We ran r2SCAN+U on EuH2 (Pnma) (U: 6.0) and found that its volume in r2SCAN+U is 14.10 Å³ per atom, its coupling of the nearest spins in r2SCAN+U (positive if ferromagnetic) is 2.12 meV, its sum of one spin's couplings in r2SCAN+U is 2.8 meV and its Curie-Weiss temperature in r2SCAN+U is 14 K. When it is measured, the volume is 14.20 Å³/atom (diffraction) and the Curie-Weiss temperature is 25 K (polycrystal, inverse susceptibility).